First-principles data

Compound; Symmetry; Case; lab value; Theory; Atomic volume [Å³/atom]
tetragonal Ga2 In1 P3; I-4m2, #119; -2.4% uniaxial strain along [100]; -; MACE-MPA-0 (machine-learned potential); 22.5
monoclinic Ge2 S1 Se3 Sn2; Pm, #6; -; -; LDA; 23.3
rutile HfO2; P42/mnm; -; HfO2 (P21/c): volume = 11.53 Å³/atom (diffraction); PET-OMAD-S (machine-learned potential); 12.4
C54 titanium disilicide; Fddd, #70; -; volume = 14.14 Å³/atom (diffraction); PBE; 14.2